Within PBEsol+D3(BJ), a neutral Ca vacancy in Ca3InN3 (P63/m) (28-atom cell) (remark: doubtful) is found to have a calculated widest DOS gap near the Fermi level E_F of 0.218 eV.

Within HSEsol, a thin film exposing the (0001) face of NbCo₃ (~14 Å thick, outermost Co replaced by Rh) is found to have a work function φ of 5.4 eV.

Ga₅N₂As₃ (C2, No. 5) was studied in DFT-PBEsol (remark: doubtful: the average over energy may be far from the value at the Fermi level itself, and can even change the other way), where its electronic DOS in a window of about ±0.4 eV centered on the Fermi energy equals 0.040 states/eV per atom.

The (11-20) surface of CoNiCu2 (R-3m) (6.2 Å film) was studied in HISS (remark: doubtful: the cells may be in different spin or electronic states, so their differences needn't come from the stated change), where its electronic DOS in a window of about ±0.2 eV centered on the Fermi energy equals 0.240 states/eV per atom, its degree of spin polarisation around E_F equals -6.75 % and its maximum atom-resolved spin moment equals 2.007 μ_B.

Within DFT-PBEsol, MgSc₄AgZn₂ (R3̄m, No. 166) is found to have an elastic tensor component C33 of 151.2 GPa, an elastic tensor component C44 of 31.51 GPa, an isotropic Poisson ratio (VRH) of 0.289, a polycrystalline longitudinal elastic wave velocity v_l of 5.105 km s⁻¹, a polycrystalline transverse sound velocity of 2.782 km s⁻¹ and a θ_D^el of 344.3 K.

The (110) surface plane of Sc₃Co₂Pd (P4/mmm, No. 123) (slab thickness = 8.9 Å) was studied in hybrid DFT (HSE06) (remark: doubtful: it includes the strain energy of another functional's geometry), where its surface energy per unit area equals 1.6 J m-2.

Within DFT-PBEsol, neutral B on the Al site in Ti₃AlB₄ (Pmmm, No. 47) (simulation box of 32 atoms) is found to have an electronic DOS in a window of about ±0.4 eV centered on the Fermi energy of 0.426 states/eV per atom.

Sb replacing S (next to 3 Mo) in TaMoSSe₃ (P3m1, No. 156) (site fraction 1/6) was studied in HSE06+D3(BJ), where its electronic DOS in a window of about ±0.4 eV centered on the Fermi energy equals 0.376 states/eV per atom.

Within HISS, Y4Cu3Zn (P4/mmm) is found to have a calculated electronic band gap of 0.0 eV.

The (100) surface plane of Cd₄FeOSe₄ (I4̄, No. 82) (slab thickness = 4.5 Å) was studied in DFT (LDA), where its work function φ equals 5.3 eV.

Within DFT-PBEsol, Pt₅PdZn₄ (P4/mmm, No. 123) is found to have a formation energy of -0.5 eV/atom.

A neutral missing Ra atom in RaMn₂Bi₂ (I4/mmm, No. 139) (simulation box of 25 atoms) was studied in DFT (r2SCAN), where its electronic DOS in a window of about ±0.4 eV centered on the Fermi energy equals 0.401 states/eV per atom, its total magnetic moment per cell equals 0.000 μ_B and its maximum atom-resolved spin moment equals 4.091 μ_B.

A 2D slab of ScTeI (P3m1, No. 156) (2-layer) was studied in rVV10 (remark: doubtful), where its electron affinity equals 3.9 eV.

Within DSH, diniobium pentoxide (Pmmn, No. 59) is found to have a calculated electronic band gap of 4.8 eV. When Nb2O5 (phase not stated) is measured, the band gap is 3.4 eV (n-type).

Within DFT-PBEsol, a neutral Zr vacancy in Sc4ZrCu5 (P4/mmm) (40-atom cell, from the pure elements) is found to have a defect formation enthalpy ΔH_f of 2.1 eV.

A neutral missing Al atom (site 3 of 7) in Al₇P₃As₃Sb (Imm2, No. 44) (28-atom host supercell, chemical potentials taken from the elemental phases) was studied in hybrid DFT (HSE06) (remark: doubtful: it includes the strain energy of another functional's geometry), where its defect formation enthalpy ΔH_f equals 4.1 eV.

Within DFT-PBEsol, a sheet of W2N3 is found to have an electronic DOS in a window of about ±0.4 eV centered on the Fermi energy of 0.395 states/eV per atom.

Within hybrid DFT (HSE06), zinc blende barium monosulfide is found to have a volume of 43 Å³ per atom. Experiment gives BaS (Fm-3m) a volume of 32.58 Å³/atom (diffraction).

The (100) surface plane of SrCo₂Ga₂ (I4/mmm, No. 139) (slab thickness = 6.2 Å) was studied in hybrid DFT (HSE06), where its calculated electronic band gap equals 0.0 eV.

Zr replacing Sr in SrCuAl₂ (R3̄m, No. 166) (site fraction 1/8) was studied in MACE-MPA-0 (machine-learned potential), where its substitution energy E_sub equals 0.9 eV.

Within DFT (r2SCAN), ordered Ba₀.₅Sr₀.₅Cl₂ (R3̄m, No. 166) is found to have a directionally averaged hole effective mass (harmonic mean) of 1.285 m_e.

Within hybrid DFT (HSE06), a neutral missing Li atom (site 2 of 3) in Li₅HF₄ (R3̄m, No. 166) (simulation box of 40 atoms) is found to have a calculated widest DOS gap near the Fermi level E_F of 5.649 eV, a calculated HOMO-LUMO gap of 0.000 eV, a total magnetic moment per cell of 1 μ_B and a maximum atom-resolved spin moment of 0.139 μ_B.

Within DFT (r2SCAN), Si substituting for Ge in orthorhombic Cu2GeSe3 (Imm2) (1 in 5) is found to have a lattice constant a of 3.969 Å, a lattice constant b of 11.69 Å, a unit-cell parameter c of 5.537 Å, an average of the 4 shortest interatomic distances from the doping site of 2.333 Å and a volume change per atom of -0.728 %.

Within r2SCAN+rVV10, Ru substituting for Rh in V2WRh (P4/mmm) (1 in 8) is found to have an electronic DOS in a window of about ±0.4 eV centered on the Fermi energy of 0.990 states/eV per atom.